With PET-MAD-S 1.6 (machine-learned potential), we obtain for InAl2P2As (P3m1) (remark: without LO-TO splitting) an ω_max(Γ) of 423 cm⁻¹. Calculations on AlZrC₂ (R3̄m, rhombohedral) with DFT (PBE) yield an atomic volume of 12 Å³ per atom. Calculations on epsilon-TiH2 (I4/mmm) (+2.25% shear strain between [001] and [110]) with DFT (PBEsol) yield a mean nearest-neighbour (NN) spacing of 1.891 angstrom, a shortest bond length from Ti to its first coordination sphere of 1.891 angstrom and a maximum first-shell bond length around titanium of 1.900 angstrom. With DFT (PBE), we obtain for LaCo₂B₂ (I4/mmm, tetragonal) a density of electronic states g(E) within roughly 0.2 eV on either side of the Fermi level of 0.430 states/eV per atom. Calculations on WTaCSi (P3m1, trigonal) (on the lattice of WMoCSi) with r2SCAN meta-GGA yield a density of electronic states g(E) within roughly 0.2 eV on either side of the Fermi level of 0.607 states/eV per atom, an average Fermi velocity of 2.945 10⁵ m/s, a direction-averaged ωp of 3.735 eV, an unscreened plasma energy in the basal plane of 3.595 eV, an unscreened plasma frequency along c of 4.001 eV and a direction-averaged ρλ of 11.83 10⁻¹⁶ Ω m². Calculations on anatase titanium(IV) oxide (-1% biaxial strain in the (001) plane) with DFT (PBE) yield a me* of 0.62 m0. When unstrained TiO2 (anatase, I41/amd) is measured, the electron mass is 1 m_e (approximate). With AM05, we obtain for ZrCd₂Al (Fm3̄m, cubic) a computed band gap of 0.0 eV. Calculations on TaNi₂ (I4/mmm, tetragonal) with DFT (PBEsol) yield an atomic volume of 13 Å³ per atom. In experiments on it, the volume is 13.11 Å³/atom (diffraction). With GW (G0W0@PBE), we obtain for Nowotny–Juza lithium zinc phosphide (-1.5% uniaxial strain along [111]) a computed lowest direct bandgap of 2.386 eV. With DFT-LDA, we obtain for InAl₂P₂Sb (I4̄m2, tetragonal) a reciprocal of the direction-averaged inverse hole effective mass of 0.211 m0. With GW (G0W0@PBE), we obtain for NaCl-type calcium monoselenide a computed lowest direct bandgap of 4.628 eV. When CaSe (Fm-3m) is measured, the smallest direct gap is 4.9 eV (NaCl type, single crystal, 2 K, direct gap at X point). With PBE+rVV10L, we obtain for sudburyite (PdSb) (P63/mmc) (+3% biaxial strain in the (0001) plane) an atomic volume of 21 Å³ per atom. In the lab, unstrained PdSb (P63/mmc) shows a volume of 20.10 Å³/atom (diffraction). Calculations on lithium iodide (LiI) (Fm3̄m, cubic) with DFT-LDA yield a reciprocal of the direction-averaged inverse hole effective mass of 0.705 m0. Calculations on 3C-carborundum (at 8 GPa) with PET-OMAD-S (machine-learned potential) yield an atomic volume of 10 Å³ per atom. Experimentally, SiC (F-43m) at ambient pressure has a volume of 10.35 Å³/atom (diffraction). Calculations on gamma-molybdenum monocarbide (P6̄m2, hexagonal) (at 15 GPa) with CHGNet 0.3.0 (machine-learned potential) yield an atomic volume of 10 Å³ per atom. With DFT (PBEsol), we obtain for Ga₃AlSb₄ (R3m, rhombohedral) a G_Hill of 30.64 GPa, a VRH Young's modulus of 76.94 GPa, a stiffness matrix element C11 of 98.50 GPa, a stiffness matrix element C12 of 32.22 GPa and a stiffness matrix element C13 of 26.54 GPa. Calculations on Heusler ScCu₂Al with DFT (PBEsol) yield a density of electronic states g(E) within roughly 0.2 eV on either side of the Fermi level of 0.395 states/eV per atom, an average Fermi velocity of 5.635 10⁵ m/s, a G_Hill of 53.17 GPa, a VRH Young's modulus of 138.7 GPa, a stiffness matrix element C11 of 162.7 GPa and a stiffness matrix element C12 of 95.52 GPa. With GW (G0W0@PBE), we obtain for boron nitride (BN) (P6̄m2, hexagonal) (-4.5% biaxial strain in the (0001) plane, other dimensions held) a computed lowest direct bandgap of 6.625 eV. In experiments on BN (hexagonal (h-BN), P63/mmc), the smallest direct gap is 6.45 eV (film, doped, 300 K, photocurrent excitation spectroscopy). With DFT (PBE), we obtain for zinc-blende indium monophosphide a me* of 0.04 m0. In experiments on it, the electron mass is 0.077 m_e (at Γ). With DFT (PBEsol), we obtain for AlB2-type titanium diboride (-4.5% biaxial strain in the (0001) plane) a phonon contribution to the basal-plane electrical resistivity at 300 K of 4.095 μΩ cm and an electronic MFP λe (T = 300 K) of 53.49 nm. In the lab, unstrained TiB2 (P6/mmm) shows a resistivity of 7 μΩ cm. With DFT (PBEsol), we obtain for CsO (P63/mmc) an atomic volume of 24 Å³ per atom. In the lab, CsO (Immm) shows a volume of 26.11 Å³/atom (diffraction). With PBEsol on HSE06 bands + spin-orbit coupling, we obtain for aluminium antimonide (AlSb) (F4̄3m, cubic) (at 0.5 GPa) an isotropic average of the electron mobility at T = 300 K of 344.7 cm²/Vs and a hole mobility at 300 K averaged over x, y and z of 475.8 cm²/Vs. In the lab, AlSb (ZnS type, F-43m) at ambient pressure shows an electron mobility of 200 cm²/(V s). In the lab, AlSb (zincblende, F-43m) at ambient pressure shows a hole mobility of 400 cm²/(V s) (300 K). Calculations on stishovite (silicon(IV) oxide) (P4₂/mnm, tetragonal) (+2% uniaxial strain along [110]) with PBEsol+D3(BJ) yield a computed band gap of 5.1 eV. As measured, unstrained SiO2 (P42/mnm) has an optical gap of 8.75 eV (single crystal, 290 K, optical absorption threshold). Calculations on fcc copper (-1.6% biaxial strain in the (001) plane) with MACE-MPA-0 (machine-learned potential) yield an atomic volume of 12 Å³ per atom. As measured, unstrained Cu (Fm-3m) has a volume of 11.49 Å³/atom (180 K, diffraction).